Q: What does r2SCAN give for Ni8PtGe2 (Immm)?
A: The atomic volume is 11.8 A^3/atom.

Q: What does r2SCAN give for KLaO2 (P6_3/mmc)?
A: The atomic volume is 18.7 A^3/atom.
Experimentally, KLaO2 (R-3m) has a volume of 18.49 Å³/atom (diffraction).